Co2PtNi8 [C2/m, #12], (001) surface plane, film thickness 16.1 Å | vdW-DF-C09 | density of states within about 0.2 eV of the Fermi level 1.273 states/eV per atom | spin polarisation near the Fermi level -74.07 % | largest spin moment on one atom 1.966 μB
TaW3S5Se3 [P3m1, #156] | r2SCAN+rVV10+SOC | density of states within about 0.4 eV of the Fermi level 0.179 states/eV per atom
lithium azide [C2/m, #12], Mg replacing Li, 1/12 substitution | PBEsol (remark: doubtful) | net spin moment of the cell 0.328 μB | largest spin moment on one atom 0.015 μB
TbAgTe2 [P-421m, #113], (100) surface plane, film thickness 13.9 Å | PBEsol (remark: not the ground state) | net moment 1.50 μB/atom
LiTiRhPb [F-43m, #216] | r2SCAN | median energy of the optical transitions 2.593 eV
Ir3RhCo4Al8 [P4/mmm, #123] | MACE-MPA-0 (machine-learned potential) | shear modulus (Hill average) 109.6 GPa | Young's modulus (Hill average) 280.3 GPa | elastic constant C11 323.0 GPa | elastic constant C12 154.5 GPa | elastic constant C13 157.0 GPa | elastic constant C33 319.0 GPa
Cs4RhO4 [C2/m, #12] | WC | net moment 0.33 μB/atom
La2Ir4InGa3 [P-4m2, #115] | HSE06 | energy of formation -0.79 eV/atom
wurtz-stannite MgCu2SiS4, Cr replacing Cu, 1/8 substitution | HSE06 | substitution energy 0.16 eV
MgZn4O5 [R3m, #160], N replacing O (site 4 of 5), 6.67% N doping | GW (G₀W₀@r2SCAN) | calculated gap between filled and empty levels 1.185 eV
NbVB [I4/mmm], (001) surface, 6.5 Å film | r2SCAN+D3(BJ) | calculated band gap 0.00 eV
Cs2NaTiBr6 [Fm-3m], (110) surface, 11.5 Å film | LDA | net moment 0.10 μB/atom
MgB7 [C2/m], Cl substituting for B (site 1 of 5), 1 in 56 | LDA (remark: doubtful: it includes the strain energy of another functional's geometry) | substitution energy 6.86 eV
Y4C5 [Pbam, #55], Zr replacing Y (5-fold site), 1/16 substitution | r2SCAN+SOC (remark: doubtful: it includes the strain energy of another functional's geometry) | substitution energy -0.51 eV
Ti2CrRh [P4/mmm, #123], neutral Ti vacancy, 32-atom cell, chemical potentials of the pure elements | r2SCAN | defect formation energy 2.23 eV
Y2CuSe [Cmcm, #63], (100) surface plane, film thickness 15.4 Å | vdW-DF3-opt1 | work function 3.14 eV
La2Pt4AlSi3 [C222, #21], In replacing Si (4-fold site), 1/9 substitution | HSE06 | substitution energy 0.75 eV
AgSn5 [Fmmm, #69], neutral Ag vacancy, supercell size: 24 atoms, chemical potential limit: Ag-rich | PET-OMAD-S (machine-learned potential) | defect formation energy 0.29 eV
europium(III) oxybromide [P4/nmm, #129], (101) surface plane, film thickness 10.6 Å | HSE06 (remark: doubtful) | electron affinity 3.12 eV
TiNbAl2 [I-4m2, #119], Ga replacing Al (site 1 of 2), 1/18 substitution | r2SCAN | lattice constant a 3.867 Å | lattice constant c 8.788 Å | mean distance from the doped site to its 12 nearest neighbours 2.862 Å | change in volume per atom -0.132 %
HfTi2SiO8 [Cmm2, #35], Bi replacing Ti (site 2 of 2), 1/4 substitution | SCAN+rVV10 (remark: doubtful: it includes the strain energy of another functional's geometry) | substitution energy 8.73 eV
WRu5 [P-62m, #189], (10-10) surface plane, film thickness 4.1 Å | r2SCAN+rVV10 | work function 4.57 eV
ZrPd2In [P4/mmm, #123] | PET-MAD-S 1.6 (machine-learned potential) | energy of formation -0.67 eV/atom
MnPt2Sn4 [R-3m, #166] | LDA | density of states within about 0.2 eV of the Fermi level 0.386 states/eV per atom | spin polarisation near the Fermi level -12.52 % | largest spin moment on one atom 3.705 μB
Rh6CoPt2, (100) film, film thickness ~11 Å, plane indexed on the ordered lattice, Ir replacing the outermost Rh atoms | HISS (remark: doubtful) | work function 4.79 eV
RhPt2Al3 [P4/mmm, #123], (110) surface plane, film thickness 4.1 Å | optB88-vdW | work function 4.83 eV
AgAl4 [C2/m, #12], Ge replacing Al, 1/24 substitution | LDA (remark: doubtful: it includes the strain energy of another functional's geometry) | substitution energy 0.34 eV
Ta [Im-3m] | ADP (force field) | volume 18.0 Å³/atom; vs experiment: volume = 18.06 Å³/atom (diffraction)
MgZnS2 [P-4m2], Cl substituting for S, under +1.5% of biaxial strain in the (001) plane, 1 in 16 | PBEsol | lattice constant a 3.940 Å | lattice constant c 5.501 Å | mean distance from the doped site to its 4 nearest neighbours 2.625 Å | change in volume per atom 1.440 %
In2GaAl5As8 [Pm, #6], Zn replacing Al (site 5 of 5), 1/10 substitution | r2SCAN | substitution energy 1.25 eV
KTlSe3 [Cmc21], Sn substituting for Tl, 1 in 8 | HSE06 (remark: doubtful: it includes the strain energy of another functional's geometry) | substitution energy 1.13 eV
Fe4Ir [I4/m], (110) surface, 9.1 Å film | PBEsol | surface energy 3.04 J/m2